Formula; Space group; Theory; Remark; Energy of formation [eV/atom]; lab value
Hf2TiNbN4; I-4m2; DFT-PBEsol; -; -1.70; -
rock-salt boron phosphide; -; PBE+D3; -; 0.58; BP (F-43m): formation enthalpy = -115.5 kJ/mol (298 K, fluorine combustion calorimetry)
In2AlP3; I-4m2; PBE+D3; -; -0.38; -
ordered Cd0.25Zn0.75Se; Cm; WC; -; -0.58; -
TaMoCN; P3m1; MACE-MPA-0 (machine-learned potential); -; -0.43; -
NbZrTi2N4; P4/mmm; DFT-PBEsol; -; -1.69; -
Nb2Mo3; R-3m; PET-OMat-S (machine-learned potential); -; -0.09; -
TiSiC2; P-4m2; DFT-PBE; -; -0.14; -
L12 lanthanum tristannide; -; PET-OMAD-S (machine-learned potential); -; -0.58; formation enthalpy = -253 kJ/mol (AuCu3 type, 298 K, calorimetry)
ZrMoGe2; R-3m; PET-OMAD-S (machine-learned potential); -; -0.23; -
AlSb; F-43m; DFT (r2SCAN); -; -0.28; formation enthalpy = -50.2 kJ/mol (cubic, 298 K)
TiTaVAl5; P4/mmm; DFT-PBEsol; -; -0.31; -
D022 NbAl3; I4/mmm; DFT-PBEsol; -; -0.43; -
WNbCSi; Pmm2; DFT-PBE; doubtful: it includes the strain energy of another functional's geometry; -0.08; -
Nb2As3P; Cm; DFT (LDA); doubtful: it includes the strain energy of another functional's geometry; -0.65; -
WGeTi; I4mm; PBE+rVV10L; -; -0.22; -
TiAgGa2; P-6m2; PET-OMat-S (machine-learned potential); -; -0.20; -
ordered Hf0.25Zr0.75C; P4/mmm; DFT (r2SCAN); -; -1.08; -
Ni3CdN; Pm-3m; DFT-PBE; doubtful: it includes the strain energy of another functional's geometry; -0.04; -
TaNbGe; P3m1; DFT-PBEsol; -; 0.01; -
AlB2-type niobium diboride; -; DFT-PBEsol; -; -0.79; formation enthalpy = -60 kcal/mol (298 K)
PbZnS2; P63mc; DFT-PBEsol; -; -0.49; -
L12 AuAg3; Pm-3m; DFT-PBEsol; -; -0.04; -
Sc2BAlN4; R3m; DFT-PBEsol; -; -1.02; -
potassium azide (KN3); R-3m; rVV10; doubtful: it includes the strain energy of another functional's geometry; -0.16; KN3 (I4/mcm): formation enthalpy = -0.33 kcal/mol, or -0.00358 eV/atom
HfSeTe; R3m; PBE+D3(BJ); -; -0.92; -
HfSnS4; I-4; PET-OMAD-S (machine-learned potential); -; -0.73; -
Ta2CSi; Pmm2; DFT (r2SCAN); -; -0.20; -
Ti2Ga; P63/mmc; DFT (LDA); doubtful: it includes the strain energy of another functional's geometry; -0.46; formation enthalpy = -117 kJ/mol (powder, 298 K, direct synthesis calorimetry)
CdGeN2; R-3m; PET-MAD-S 1.6+D3(BJ) (machine-learned potential); -; 0.19; -
RuIrGeSi; P4mm; DFT-PBEsol; -; -0.36; -
Nb2VCN2; I4mm; PET-OMAD-S (machine-learned potential); -; -0.97; -